First-principles data

Crystal; Space group; Case; Method; Remark; Result; expt.
ordered Si0.5Ge0.5; R-3m; -; DFT-PBEsol; -; "length of lattice vector a 3.921 Å; unit-cell parameter c 19.18 Å"; -
CoFe; -; (100) thin film, about 8 Å thick; DFT-r2SCAN; doubtful; near-E_F spin polarization -54.46 %; -
RhAsI; P3m1; Ge_{As} center, 1 in 9; SevenNet-l3i5 (machine-learned potential); doubtful: it includes the strain energy of another functional's geometry; substitutional energy 0.1 eV; -
RuAsP; Pmn21; neutral As vacancy, 24-atom cell, from the pure elements; DFT-PBEsol; -; formation enthalpy 3.1 eV; -
GeSi3; Imm2; (010) surface, 12.8 Å film, hydrogen-capped; rev-vdW-DF2; -; electron affinity χ 3.8 eV; -
rocksalt ScN; Fm-3m; (001) surface, 13.6 Å film; DFT-PBE; -; electron affinity χ 3.6 eV; -
TaNbAsP; Imm2; (010) surface, 5.1 Å film; MACE-MPA-0 (machine-learned potential); -; E_surf 2.2 J/m²; -
NaBeAs; P63/mmc; -; BLYP; -; volume 20 Å³ per atom; volume 18.85 Å³/atom (diffraction)
cubic SrCl2; -; Ca_{Sr} center, 1 in 16; DFT-r2SCAN; -; substitutional energy 0.5 eV; -
Ga2SeS; -; neutral Se vacancy in a sheet, 36-atom cell, from the pure elements; PET-OMat-S (machine-learned potential); -; formation enthalpy 2.3 eV; -
B2 FeAl; -; (110) surface, 4.1 Å film; DFT-PBE; -; net magnetic moment μ 1.1 μB/atom; -
BaSrLa2Cu2B2O10; P4; -; DFT-PBEsol; -; formation energy from the elements -2.6 eV/atom; -
baddeleyite-type NbNO; P21/c; -; PBE0@PBE; -; theoretical energy band gap 3.7 eV; NbNO (P21/c): band gap 2.1 eV (film)
VTaNbC3; Imm2; (010) surface, 6.6 Å film; DFT (LDA); doubtful: it includes the strain energy of another functional's geometry; E_surf 1.9 J/m²; -
Ga6PAs5; Cm; (010) surface, 18.2 Å film; PBE+D3(BJ); -; electron affinity χ 4.1 eV; -
Li2CdPd; Fm-3m; Ga_{Pd} center, 1 in 8; DFT-r2SCAN; -; "length of lattice vector a 6.229 Å; change in cell volume per atom 1.214 %"; -
CoAl6; C2/m; (100) surface, 4.3 Å film; DFT-PBE; -; density of electronic states g(E) within roughly 0.2 eV on either side of the Fermi level 0.671 states/eV per atom; -
rocksalt PbTe; Fm-3m; (001) surface, 16.1 Å film; PW91; doubtful: it includes the strain energy of another functional's geometry; E_surf 0.2 J/m²; -
NbCu; P63/mmc; -; DFT-PBEsol; -; "length of lattice vector a 3.975 Å; unit-cell parameter c 4.661 Å; mass per unit volume 8.149 g/cc; mean nearest-neighbor separation 2.452 Å; shortest interatomic distance d_min 2.330 Å"; -
SnS; Pnma; (110) surface, 3.8 Å film; DFT (LDA); -; electron affinity χ 4.5 eV; SnS (Pnma): electron affinity 3.65 eV (single crystal, 300 K, XPS and IPES)
SiGeN2O; P21; Sb_{Ge} center, 1 in 6; WC; doubtful: it includes the strain energy of another functional's geometry; substitutional energy 3.0 eV; -
HfWN2; P-6m2; (11-20) surface, 8.8 Å film; DFT-r2SCAN; -; E_surf 2.6 J/m²; -
ordered VSe0.5S0.5; Pmmn; (100) surface, 9.6 Å film; DFT-PBEsol; -; E_surf 1.2 J/m²; -
PbBr2; P-3m1; 2D sheet, 1 layer; rev-vdW-DF2; -; cleavage energy 0.2 J/m²; -
CrZnTe2; R-3m; -; PET-OMat-S (machine-learned potential); not the ground state; volume 24 Å³ per atom; -
InAlN2; Cm; C substituting for N (site 2 of 6), 1 in 18; DFT-PBE; -; "length of lattice vector a 11.10 Å; cell parameter along the b axis 3.349 Å; unit-cell parameter c 9.430 Å; average of the 4 shortest interatomic distances from the doping site 2.046 Å; change in cell volume per atom 0.978 %"; -
WMn; Cmmm; (010) surface, 6.4 Å film; DFT-PBEsol; -; net magnetic moment μ 0.5 μB/atom; -
VReSi4; C2/m; (100) surface, 3.9 Å film; DFT-PBE; -; electron work function 4.5 eV; -
Cs2CdF4; I4/mmm; (001) surface, 7.4 Å film; DFT-HSE06; -; theoretical energy band gap 5.7 eV; -
TiTaCo6; P4/mmm; Mo substituting for Ta, 1 in 4; DFT (LDA); -; substitutional energy 0.6 eV; -
HfSi2; Fddd; (100) surface, 6.3 Å film; DFT-PBEsol; -; density of electronic states g(E) within roughly 0.2 eV on either side of the Fermi level 0.560 states/eV per atom; -
GeBiSbTe4; R3m; -; r²SCAN+rVV10; -; theoretical lowest direct band-gap energy E_dir 0.284 eV; GeBiSbTe4 (trigonal, R-3m): band gap 0.2 eV